Computed values

ScCo3B in Pm-3m by r²SCAN → bare plasma frequency ω_pl 2.05 eV, root-mean-square Fermi velocity 2.43 ×10⁵ m/s, resistivity–mean free path product (ρλ) 29.9 ×10⁻¹⁶ Ω m², current spin polarization -18 %
ScZrN in P-6m2, #187 by r²SCAN → average QTAIM atomic volume of Sc 11.5 Å^3, average QTAIM atomic volume of Zr 23.1 Å^3, average QTAIM atomic volume of N 13.2 Å^3
Ca3SmSb3 in Cc, #9, 121Sb Mössbauer spectrum by r2SCAN+rVV10 → site-averaged isomer shift δ_IS (rel. to InSb) 1.44 mm/s
CuMg6CoO8 in P4/mmm, #123 by r2SCAN+U → ρλ figure of merit along the worst transport axis 714 ×10⁻¹⁶ Ω m², current spin polarization 99 %
Ba4PbBr3 in I4/mmm, #139 by r2SCAN+rVV10 → E_f -1.70 eV/atom
KCuUSe3 in Cmcm, #63 by r2SCAN+rVV10 shifted to the HSE06 gap → calculated energy difference ΔE (absorption onset minus band gap) 0.25 eV, direct optical absorption onset E_onset at 10 μm⁻¹ 2.42 eV, direct optical absorption coefficient α at λ = 589 nm 0.00 per μm, photovoltaic efficiency limit of a 0.5 μm film from direct optical transitions 14.7 %
CaAu2Si in Cmcm, #63 by r²SCAN → bare plasma frequency ω_pl 5.17 eV, root-mean-square Fermi velocity 7.37 ×10⁵ m/s, resistivity–mean free path product (ρλ) 14.1 ×10⁻¹⁶ Ω m², minimum plasma frequency 4.88 eV, maximum plasma energy ħω_p 5.49 eV, resistivity scaling figure of merit ρλ for the best axis 13.8 ×10⁻¹⁶ Ω m²
Y4GaSnN in Cmcm, #63 by r²SCAN → λ at the reflectance dip 410 nm, R at the reflectance dip 34 %
K2TaH7 in C2/c by r²SCAN → shortest Ta–H bond length 1.83 Å, shortest K–H bond length 2.58 Å
CsRb2LaBr6 in P2_1/c, #14 by r2SCAN+rVV10 → cell volume per atom 41.1 A^3/atom
Hf3SnCN in P-3m1, #164 by r²SCAN → unscreened Drude plasma frequency ħω_p 3.61 eV, lowest principal unscreened plasma frequency 2.15 eV, lowest plasmon excitation energy 18.37 eV, plasmonic figure of merit −ε′/ε″ at 633 nm 0.11, absorptance averaged over the solar spectrum in the opaque limit 42 %, luminous transmittance of a 10 nm thick film 21 %
Cs6K3GaSb4 in P63/mmc by r2SCAN+rVV10 → ab-plane hole mass 2.2 m0, c-axis hole effective mass 1.1 m0
MgGaAlSe4 in I-4, #82 by r2SCAN+rVV10 → C11 58.9 GPa, C12 25.9 GPa, C13 35.0 GPa, C33 56.5 GPa, C44 33.8 GPa, C66 27.1 GPa
Ta5GaAlSn in Fmmm by r²SCAN → EFG V_zz (Ga) 7.26 ×10²¹ V/m², asymmetry parameter η of the Ga EFG tensor 0.12, size of the Ga NMR quadrupolar coupling C_Q 30.0 MHz, highest Ga NQR frequency 15.0 MHz, EFG V_zz (Al) 0.52 ×10²¹ V/m², asymmetry parameter η of the Al EFG tensor 0.80
Tl2GeAs2Te6 in P-3, #147 by r2SCAN+rVV10 → average net Bader charge per Tl atom 0.47 e, average net Bader charge per Ge atom 0.53 e, average net Bader charge per As atom 0.03 e, average net Bader charge per Te atom -0.26 e
PbSiTe3 in C2/m by r2SCAN+rVV10 → E_f -0.19 eV/atom
HgSiAsH in P3m1 by r2SCAN+rVV10 shifted to the HSE06 gap → real part of the refractive index at 589 nm with the electric field perpendicular to c 3.46, c-axis refractive index at 589 nm 2.79
CoMnB2O5 in P-1, #2 by r2SCAN+U → net spin moment 0.00 μB/atom
Ca3Cu3(PO4)4 in P2_1/c, #14 by r2SCAN+U → cell volume per atom 12.3 A^3/atom [experiment: volume 12.26 Å³/atom (diffraction)]
KBi in P2_1/c, #14 by r2SCAN shifted to the HSE06 gap+SOC → index of refraction along b at a wavelength of 589 nm 2.13, n (λ = 589 nm, E at 31° to a) 2.76, principal index of refraction at λ = 589 nm with vibration direction 54° from c 3.07
Ac2NCl3 in Ibam, #72 by r2SCAN+rVV10 → K/μ 2.43, v_l 3.24 km s⁻¹, v_t 1.67 km s⁻¹, Debye-averaged speed of sound 1.87 km s⁻¹, Debye temperature θ_D 187 K, minimum phonon thermal conductivity 0.41 W/(m K)
Ti2CoAg in P4/mmm, #123 by r²SCAN → hyperbolic bandwidth 0.00 eV, mean ε2 over 800–2500 nm (interband only, no Drude term) 35
NaMo(SO4)2 in P-3, #147 by r2SCAN+U → n-type DOS effective mass 11 m0, N_c at room temperature 8.9e+20 cm⁻³, energy separation to the next conduction band of the same spin 0.00 eV, energy distance to the bottom of the conduction band of opposite spin 0.19 eV, effective mass of holes 28 m0, effective hole mass for density of states calculations 20 m0
cubic perovskite RbPdF3 by r²SCAN → compression modulus 75 GPa